Calculated properties

Experimentally, TaC (Fm-3m) has a formation enthalpy of -146.5 kJ/mol (298 K).
Q: What does DFT-PBE give for tantalum carbide (TaC) in No. 186 (starting from P63mc structure 2) (remark: doubtful: it includes the strain energy of another functional's geometry)?
A: The formation energy from the elements is -0.1 eV atom⁻¹.

Task: estimate the rSCAN result for MnAu2Al in No. 225 (remark: doubtful: it includes the strain energy of another functional's geometry).
Answer: formation energy from the elements -0.4 eV atom⁻¹

Task: estimate the revPBE result for ZrTiN2 in No. 123 (remark: doubtful: it includes the strain energy of another functional's geometry).
Answer: formation energy from the elements -1.5 eV atom⁻¹

Q: What does DFT-PBE give for ZrTi3Si3Ge in No. 6 ((010) in-plane biaxial strain of +0.75%)?
A: The V/N is 16 Å3/atom.

In the lab, Ge2SSe (alloy, Pnma) at ambient pressure shows a smallest direct gap of 1.38 eV (polarised absorption and photoreflectance).
Task: estimate the PBE0@PBE result for Ge2SSe in Pmn21 (at 1.5 GPa).
Answer: calculated lowest direct bandgap 2.284 eV

Q: What does r2SCAN+D3(BJ) give for Nb2WMoSe8 in No. 25?
A: The formation energy from the elements is -0.8 eV atom⁻¹.

Task: estimate the DFT-PBEsol result for Al3PAs2 in No. 119.
Answer: elastic stiffness constant C33 114.1 GPa, elastic stiffness constant C44 53.82 GPa, Poisson's ratio ν_H in the Hill approximation 0.271, Vickers hardness H_V from an empirical formula 6.288 GPa, longitudinal wave velocity of the polycrystalline aggregate 6.349 km s⁻¹ and polycrystalline transverse sound velocity 3.559 km s⁻¹

Task: estimate the optB88-vdW result for MoRu2Al in No. 225 (fixed NbRu2Al cell).
Answer: elastic stiffness constant C44 86.99 GPa, Poisson's ratio ν_H in the Hill approximation 0.368, longitudinal wave velocity of the polycrystalline aggregate 5.642 km s⁻¹, polycrystalline transverse sound velocity 2.579 km s⁻¹ and θ_D^el 352.6 K

Q: What does DFT-r2SCAN give for Ca3FeN3 in No. 176 (+1% (0001) biaxial strain, out-of-plane dimension fixed)?
A: The net magnetization is 0.0 μB per atom.

Task: estimate the SevenNet-0 (machine-learned potential) result for Ir2CoAl3 in No. 12 (remark: without LO-TO splitting).
Answer: highest Γ-point phonon frequency 370 cm^-1

Q: What does LAK give for HfWO5 in No. 31?
A: The conduction-band effective mass is 0.80 m_e.

Q: What does PET-MAD-S 1.6+D3(BJ) (machine-learned potential) give for In4GaPSb4 in No. 8?
A: The θ_D^el is 217.3 K.

Q: What does DFT-r2SCAN give for RuCoNi2Si8 in P2/m (-2% biaxial strain in the (001) plane)?
A: The density of states N(E) averaged over approximately E_F ± 0.4 eV is 0.230 states/eV per atom, the E_strained − E_unstrained is 11.07 meV/atom and the mean in-plane stress σ_∥ (positive = tensile) is -6.722 GPa.

Q: What does DFT-r2SCAN give for W5Co in No. 65 (pressure: 7.5 GPa)?
A: The net magnetization is 0.4 μB per atom.

Task: estimate the r2SCAN+rVV10 result for zirconium ditelluride (ZrTe2) in No. 164.
Answer: V/N 31 Å3/atom

Task: estimate the HSE06@PBE result for a two-dimensional (2D) nanosheet of cadmium iodide (CdI2) (both in-plane lattice constants changed by +3%).
Answer: E_vac − E_CBM 3.6 eV